Simulation summary

Task: estimate the r²SCAN result for AlAuO6W (space group Pmma).
Answer: volume 13.1 Å³ per atom

Q: What does r²SCAN+rVV10 give for chalcopyrite silver aluminum selenide?
A: The volume is 24.3 Å³ per atom.
Experimentally, it has a volume of 23.83 Å³/atom (diffraction).

Task: estimate the r²SCAN+rVV10 result for Ge2P4Si (space group P-42m).
Answer: volume 19.6 Å³ per atom

Task: estimate the r²SCAN result for CuGaO (space group C2/m).
Answer: volume 11.4 Å³ per atom

Task: estimate the r²SCAN+rVV10 result for CuPd2Rb2S4 (space group Fmmm).
Answer: volume 23.9 Å³ per atom

Task: estimate the r²SCAN result for ZrTi2C (space group P3m1).
Answer: volume 15.8 Å³ per atom

Task: estimate the r²SCAN+rVV10 result for La2ZnNiS5 (space group P4/ncc).
Answer: volume 23.3 Å³ per atom

Q: What does r²SCAN give for O7SrTe2Zn2 (space group C2)?
A: The volume is 17.0 Å³ per atom.

Task: estimate the r²SCAN+rVV10 result for Sb5Sn3Ti (space group Pm).
Answer: volume 27.1 Å³ per atom

Q: What does r²SCAN+rVV10 give for HfRu2Se6 (space group C2/m)?
A: The volume is 22.1 Å³ per atom.

Task: estimate the r²SCAN result for B2Ti3 (space group C2/m).
Answer: volume 12.0 Å³ per atom

Task: estimate the r²SCAN result for Ti3Ag2Ge3 (space group P21/c).
Answer: volume 16.7 Å³ per atom

Q: What does r²SCAN+rVV10 give for NbO5Sb (space group P-1) (spin-unpolarized)?
A: The volume is 11.7 Å³ per atom.

Q: What does GGA-PBEsol give for Au5FGe3 (space group P1)?
A: The volume is 18.7 Å³ per atom.

Task: estimate the r²SCAN result for Ca3Hf2Ge (space group P21/m).
Answer: volume 30.2 Å³ per atom

Task: estimate the r²SCAN+rVV10 result for BiF2MoNNi2O4 (space group Cm).
Answer: volume 11.9 Å³ per atom

Task: estimate the r²SCAN result for In2Ni9Y (space group P4/mbm).
Answer: volume 13.4 Å³ per atom

Q: What does r²SCAN give for Cs2HgPt (space group P-3m1)?
A: The volume is 40.9 Å³ per atom.

Q: What does r²SCAN give for Ge3MgMn4 (space group Cmcm)?
A: The volume is 15.1 Å³ per atom.

Q: What does r²SCAN+rVV10 give for Ga2PdS4 (space group Cmmm) (spin-unpolarized)?
A: The volume is 19.0 Å³ per atom.

Task: estimate the r²SCAN+U result for B2O4V (space group Cc).
Answer: volume 9.5 Å³ per atom

Q: What does r²SCAN+rVV10 give for Sc3Si4Bi3 (space group P2/m)?
A: The volume is 22.8 Å³ per atom.

Q: What does r²SCAN+rVV10 give for AuGeMoP3 (space group R3m)?
A: The volume is 18.7 Å³ per atom.

Q: What does r²SCAN+rVV10 give for LiGaP4O12 (space group Pbcn)?
A: The volume is 12.7 Å³ per atom.